- Sn₂(PO₄)Cl (Cmcm): r²SCAN+rVV10 volume 17.4 Å³ per atom [experiment: Sn2(PO4)Cl (Ama2): volume 17.37 Å³/atom (diffraction)]
- Pd₅Te₇ (C2/m): DFT (r2SCAN) volume 24.4 Å³ per atom
- Cs2KOsO6 (Pmm2), no spin: DFT (r2SCAN) volume 18.7 Å³ per atom
- CrNbO₅ (C2): r²SCAN+U+rVV10 volume 12.3 Å³ per atom